## Ba2HgPb intermetallic in Fm-3m
r2SCAN+rVV10 results
modulus of elasticity in shear: 19 GPa
modulus of elasticity: 47 GPa

## RhTeI in P3m1
rev-vdW-DF2 results
ΔE_f: -0.3 eV atom⁻¹

## vanadium molybdenum oxide VMoO5 in P4/n
r2SCAN+U results
atomic volume: 13 Å3/atom
measured: volume 13.30 Å³/atom (diffraction)

## SrHf(BO3)2 in P21/m
DFT-r2SCAN results
atomic volume: 11 Å3/atom

## nickel chromium osmium oxide NiCrOs2O8 in Cmmm
DFT-r2SCAN results
ΔE_f: -1.4 eV atom⁻¹

## chromium hydride CrH2 in I4/mmm
DFT-r2SCAN results
ΔE_f: 0.0 eV atom⁻¹

## sodium bismuth tin sulfide NaBiSnS4 in Pnma
DFT-r2SCAN results
ΔE_f: -0.7 eV atom⁻¹

## Cs2NiF6 in Fm-3m
DFT-PBE results
ρ: 3.85 g/cm^3
decomposition energy (negative if stable): -123 meV/atom
cohesive energy per atom: 3.70 eV atom⁻¹

## LiZr5Ga3 intermetallic in P63/mcm
DFT-r2SCAN results
ΔE_f: -0.5 eV atom⁻¹

## tungsten oxide WO3 in P21/c
DFT-r2SCAN results
ρ: 7.25 g/cm^3
cohesive energy per atom: 6.44 eV atom⁻¹
measured: WO3 (triclinic, P-1): density 7.16 g/cm³, cohesive energy 6.3084 eV per atom (0 K)

## Al2Si4O11 in P1
DFT-r2SCAN results
atomic volume: 12 Å3/atom
measured: Al2Si4O11 (P-1): volume 13.02 Å³/atom (diffraction)

## lutetium thallium boride Lu3TlB in Pm-3m
DFT-r2SCAN results
calculated band-gap energy: 0.0 eV

## copper magnesium selenide Cu2MgSe2 in P-3m1
r2SCANh results
calculated band-gap energy: 1.6 eV

## calcium iron oxide Ca4Fe4O11 in Pm
DFT-r2SCAN results
ρ: 4.30 g/cm^3
cohesive energy per atom: 5.39 eV atom⁻¹

## rubidium yttrium chloride RbYCl4 in P2/c
r2SCAN0 results
magnetization M: 0.0 μ_B/atom

## CoMnO4H in P21
r2SCAN+U results
largest local moment: 2.53 Bohr magnetons
μ_0M: 0.00 T
min(E_non-FM) − E_FM: -7 meV per magnetic atom